Calculated properties

Formula; Space group; Case; Theory; Remark; Result; measured
rhombohedral Ni₂Se₃; R3̄c; (0001) facet, 13.0 Å thick; DFT-PBEsol; -; surface energy 0.2 J/m2; -
Br₆Cs₂Tc; -; (110) slab, film thickness ~11 Å, plane indexed on the ordered lattice, Cl replacing the outermost Br atoms; DFT-PBEsol; -; theoretical band gap 0.0 eV; -
SrMg2PtIn; I4mm; -; DFT-PBEsol; -; volume 24 Å³/atom; -
monoclinic AsBa₂NZn; P2₁/m; In dopant on a Zn site, 1/8 substitution; TM; doubtful: it includes the strain energy of another functional's geometry; substitution energy 0.7 eV; -
triclinic Nb₃Se₅; P1; neutral Se vacancy (site 7 of 10), Nb-rich environment, 48 atoms per supercell; MACE-MPA-0+D3(BJ) (machine-learned potential); -; defect formation energy 1.6 eV; -
tetragonal Ga₄Ir₅Ru; P4/mmm; -; DFT-r2SCAN; -; density of states within about 0.2 eV of the Fermi level 0.458 states/eV per atom; -
tetragonal MgSi₃Sr₂Zn₄; P4̄m2; -; r2SCAN+SOC; -; density of states within about 0.4 eV of the Fermi level 0.232 states/eV per atom; -
YZnGa2; P4/mmm; neutral Y interstitial, 32-atom cell; r2SCAN+rVV10; -; density of states within about 0.4 eV of the Fermi level 0.408 states/eV per atom; -
tetragonal FeGe₃La; I4mm; -; PET-OMat-S (machine-learned potential); -; volume 19 Å³/atom; volume = 19.01 Å³/atom (295 K, diffraction)
tetragonal CdMg₂O₄Zn; P4̄m2; neutral Zn vacancy, 32 atoms/cell; DFT (LDA); -; "net spin moment of the cell 1.997 μB; largest spin moment on one atom 0.368 μB"; -
cubic InPd₂Zn; Fm3̄m; neutral Zn vacancy, 32-atom supercell, elemental reference states; MS-PBEl; doubtful: it includes the strain energy of another functional's geometry; defect formation energy 1.4 eV; -
rhombohedral Al₂BaPt; R3m; (112̄0) facet, 6.5 Å thick; DFT-PBEsol; -; surface energy 1.0 J/m2; -